Simulation summary

NbZnAl2 [P4/mmm] by r²SCAN => atomic volume 15.3 Å3/atom
SnGeAs [R-3m] by r2SCAN+rVV10 => atomic volume 25.8 Å3/atom
ZrTaS4 [P2/m] by rev-vdW-DF2 => atomic volume 20.6 Å3/atom
NaAg3Ge2O6 [P6322] by r²SCAN => atomic volume 12.1 Å3/atom
GaO(OH) [R3m] by r2SCAN+rVV10 => atomic volume 8.7 Å3/atom [observed: GaO(OH) (Pnma): volume = 8.19 Å³/atom (diffraction)]
ScGaS3 [Pnma] by r2SCAN+rVV10 => atomic volume 22.6 Å3/atom
TaNbSb [P4/nmm] by r²SCAN => atomic volume 20.0 Å3/atom
Na2Ho3Ir4Ge10 [P4/mbm] by r²SCAN => atomic volume 19.3 Å3/atom
Sc7Ta2N7 [I4/mmm] by r²SCAN => atomic volume 12.4 Å3/atom
AlTi3O8 [C2/m] by r2SCAN+U => atomic volume 11.2 Å3/atom
Na3Cu26 [P4/mmm] by r²SCAN => atomic volume 14.1 Å3/atom
Hf7N [P63/mmc] by GGA-PBEsol => atomic volume 19.2 Å3/atom
BAs [R3m] by HSE06+D3 => atomic volume 13.2 Å3/atom [observed: BAs (F-43m): volume = 13.63 Å³/atom (diffraction)]
Cs2Ir5O10 [P-1] by r²SCAN => atomic volume 17.2 Å3/atom
LiTcP [P4/nmm] by GGA-PBEsol => atomic volume 15.2 Å3/atom
orthorhombic NiGe [Pnma] by GGA-PBEsol => atomic volume 13.1 Å3/atom [observed: volume = 13.40 Å³/atom (diffraction)]